Calculated properties

DFT (r2SCAN) predicts that RhCu (Cmmm) (at 12 GPa) has an atomic volume of 12.4 A^3/atom.
DFT-PBEsol predicts that trigonal AlAsP2Sb2 (P3m1) (remark: doubtful: it relaxed to a cell whose proportions differ from the given one's by over 8%; without LO-TO splitting) has a maximum zone-center phonon frequency (no LO-TO splitting) of 481 cm-1.
DFT (LDA) gives trigonal CsF6RbSn (P-3m1) (ordered, space group P-3m1, 100% unlike pairs) an effective mass of electrons of 0.61 m0.
DFT-PBE gives orthorhombic ordered InP0.5As0.5 (Pmn21) (-0.5% [100] uniaxial strain) an energy relative to the unstrained structure of 0.228 meV/atom and a uniaxial tensile stress (negative in compression) of -0.386 GPa.
Experimentally, GeMnPd (P-62m) has a volume of 15.17 Å³/atom (diffraction). DFT-PBE predicts that hexagonal GeMnPd (P-62m) (ferromagnetically ordered) has an atomic volume of 15.2 A^3/atom.
When Ti (hcp, P63/mmc) is measured, the bulk modulus is 107.3 GPa (single crystal, 298 K, adiabatic). DFT (r2SCAN) gives Ti (Fm-3m) a bulk modulus B of 111 GPa.
DFT (r2SCAN) gives orthorhombic HfO4Si (Pmc21) a calculated min. direct gap of 5.513 eV.
GFN1-xTB (tight binding) predicts that trigonal ordered WS1.5Se0.5 (P3m1) has an atomic volume of 17.4 A^3/atom.
DFT (r2SCAN) gives HfZrO4 (P4/mmm) a formation energy per atom of -3.80 eV per atom.
DFT-PBEsol gives monoclinic Cd5PbSe5Te (Cm) a reciprocal of the direction-averaged inverse hole effective mass of 1.070 m0.
Measurements on unstrained Sb (R-3m) find a volume of 30.14 Å³/atom (diffraction). SCAN gives A7 Sb (-2.4% [0001] uniaxial strain) an atomic volume of 29.7 A^3/atom.
DFT-PBE gives tetragonal BaTiO3 (P4mm) (+3% biaxial strain in the (110) plane) a minimum optical phonon frequency ω_min at the Γ point (imaginary modes negative) of -185.6 cm-1.
DFT-PBE gives orthorhombic Cu2Mg3O5 (Immm) an atomic volume of 9.7 A^3/atom.
WC gives rhombohedral N7Nb2Ta2Ti3 (R3m) (external pressure of 12 GPa) a density of states within about 0.4 eV of the Fermi energy of 0.409 states/eV per atom.
DFT-PBEsol gives tetragonal ordered AlAs0.5Sb0.5 (P-4m2) (-3% [100] uniaxial strain) an atomic volume of 25.5 A^3/atom.
DFT-PBE predicts that tetragonal Al2NiRu (P4/mmm) ((001)-plane biaxial strain: +1.6%) has a minimum optical phonon frequency ω_min at the Γ point (imaginary modes negative) of 149.4 cm-1.
As measured, HfO2 (phase not stated) has a formation enthalpy of -1120 kJ/mol (298 K). DFT-PBE gives anatase HfO2 a formation energy per atom of -3.58 eV per atom.
DFT-PBEsol gives orthorhombic LiO3Ta (Pnma) an energy per atom referenced to the R3c structure of 99.92 meV/atom.
HSE06@PBE predicts that a 2D slab of OSn has an electron affinity of 2.72 eV.
RPBE predicts that pyrochlore Bi2O7Ru2 ((001)-plane biaxial strain: +0.5%) has a calculated Eg of 0.00 eV.
Experimentally, FePt3 (Pm-3m) has a volume of 14.42 Å³/atom (diffraction). MEAM (force field) gives tetragonal FePt3 (P4/mmm) an atomic volume of 14.2 A^3/atom.
In experiments on SiTi (Pnma), the formation enthalpy is -39.2 kcal/mol (298 K). DFT-PBEsol gives cubic SiTi (Fm-3m) a formation energy per atom of -0.49 eV per atom.
DFT (r2SCAN) predicts that thortveitite-type Cu2O7P2 has a calculated Eg of 0.78 eV.
DFT-PBE gives orthorhombic ordered Al0.75Ga0.25P0.5As0.5 (Fmm2) an atomic volume of 22.2 A^3/atom.